Simulation summary

* C5H5BO4 [P21/c], +1.2% biaxial strain in the (001) plane: r2SCAN+D3(BJ) V/N 9.7 Å3/atom [experimental value: unstrained C5H5BO4 (P21/c): volume = 9.85 Å³/atom (100 K, diffraction)]
* wilkmanite (Ni3Se4) [C2/m]: GGA-PBEsol V/N 16.0 Å3/atom [experimental value: volume = 16.79 Å³/atom (diffraction)]
* Mo7Cu [No. 139]: r²SCAN V/N 15.3 Å3/atom
* Sn4CdSe2Te3 [No. 160]: r²SCAN V/N 29.6 Å3/atom
* ordered In3P0.5Sb1.5Bi [No. 8]: r²SCAN V/N 34.6 Å3/atom
* VCo3 [Pm-3m]: MS-B86bl V/N 10.5 Å3/atom [experimental value: VCo3 (P6/mmm): volume = 11.21 Å³/atom (diffraction)]
* RuNi2Al3 [No. 164]: MACE-MPA-0 (machine-learned potential) V/N 12.7 Å3/atom
* ordered Ba0.5Sr0.5Ni3 [No. 166]: GGA-PBEsol V/N 18.1 Å3/atom
* TaW4Ru4 [No. 139]: DFT-LDA V/N 14.9 Å3/atom
* Bi2Se2Te [I4/mmm]: r²SCAN V/N 30.7 Å3/atom [experimental value: Bi2Se2Te (R-3m): volume = 29.43 Å³/atom (diffraction)]
* L21 FeCo2In: HISS (remark: doubtful) V/N 14.5 Å3/atom [experimental value: volume = 11.67 Å³/atom (diffraction)]
* YScGe [No. 139]: BEEF-vdW V/N 23.3 Å3/atom